{"formula": "magnesium germanium nitride", "sg": "R-3m", "xc": "PBE0@PBE", "calculated direct band gap [eV]": 4.842, "measured": "MgGeN2 (Pna21): band gap 4.28 eV (film, optical transmittance)"}
{"formula": "O9Pb3Sn2Ti", "sg": "Pm", "case": "+0.8% biaxial strain in the (001) plane", "xc": "HSE03", "calculated direct band gap [eV]": 2.949}
{"formula": "BrClCs2I4Sn", "sg": "I4mm", "xc": "PBE0@PBE", "calculated direct band gap [eV]": 1.981}
{"formula": "Sn3S5Se", "sg": "P3m1", "case": "+0.75% biaxial strain in the (0001) plane", "xc": "PBE0@PBE", "calculated direct band gap [eV]": 2.605}
{"formula": "InN2Y", "sg": "P4/nmm", "case": "-0.8% uniaxial strain along [110]", "xc": "HSE06@PBE", "calculated direct band gap [eV]": 1.823}
{"formula": "AgNaSe", "sg": "P4/nmm", "xc": "rev-vdW-DF2", "calculated direct band gap [eV]": 0.215}
{"formula": "Ba3MgNb2O9", "sg": "P-3m1", "case": "-1.2% uniaxial strain along [0001]", "xc": "GGA-PBEsol", "calculated direct band gap [eV]": 2.998}
{"formula": "lithium metasilicate", "sg": "Cmc21", "case": "-3.6% biaxial strain in the (001) plane", "xc": "PBE0@PBE", "calculated direct band gap [eV]": 8.473}
{"formula": "ScGe2SbTe5", "sg": "P3m1", "case": "+3% biaxial strain in the (0001) plane", "xc": "HSE", "remark": "doubtful: the step to a band edge, which was taken from another method's bands, may not hold here", "calculated direct band gap [eV]": 0.589}
{"formula": "cesium strontium chloride", "sg": "Cm", "case": "+1.5% uniaxial strain along [100]", "xc": "r²SCAN", "calculated direct band gap [eV]": 5.894}
{"formula": "HfZrS2Se2", "sg": "P-3m1", "case": "+2% biaxial strain in the (0001) plane", "xc": "LDA (VWN)", "calculated direct band gap [eV]": 0.917}
{"formula": "KRbS3", "sg": "Cmc21", "case": "+1.5% uniaxial strain along [001]", "xc": "HSE06@PBE", "calculated direct band gap [eV]": 2.438}